Calculated properties

compound & space group & case & method & computed minimum direct band gap [eV] & expt. \\
\hline
CdZnSSe & P3m1, #156 & - & HSE06+D3(BJ) & 1.901 & Cd0.5Zn0.5S0.5Se0.5 (wurtzite, P63mc): band gap 2.45 eV (film, 300 K, optical transmission) \\
TiSiC$_{2}$ & P3m1, #156 & lattice parameters set to ZrSiC$_{2}$ values & GW (G0W0@PBE) & 1.484 & - \\
In$_{5}$P$_{2}$As$_{3}$ & R3m, #160 & - & HSE03 & 0.600 & In5P2As3 (alloy, F-43m): band gap 0.79 eV (film, 77 K, photoluminescence) \\
ZrSn$_{3}$S$_{4}$Se$_{4}$ & P3m1, #156 & under biaxial strain of +1.2% in the (0001) plane & optB86b-vdW & 0.760 & - \\
ScBiO$_{3}$ & P6$_{3}$/mmc, #194 & external pressure of 9 GPa & WC & 1.649 & - \\
La$_{4}$ZrSi$_{2}$O$_{12}$ & R$\bar{3}$, #148 & under biaxial strain of -1.6% in the (0001) plane & HSE06@PBE & 6.244 & - \\
HfZrI$_{8}$ & P2, #3 & - & HSE06 & 2.699 & - \\
β-quartz germanium oxide & - & - & PBE & 3.045 & GeO2 (rutile, P42/mnm): band gap 4.6 eV \\
CuSbI$_{4}$ & P2/m, #10 & - & HSE06 & 0.872 & - \\
MgS$_{2}$ & R$\bar{3}$m, #166 & - & GW (G0W0@PBE) & 2.506 & - \\
Sn2HfGeN4 & Cm & +0.75% uniaxial strain along [100] & HSE06@PBE & 2.330 & - \\
SiSn & R-3m & - & SCAN & 0.729 & - \\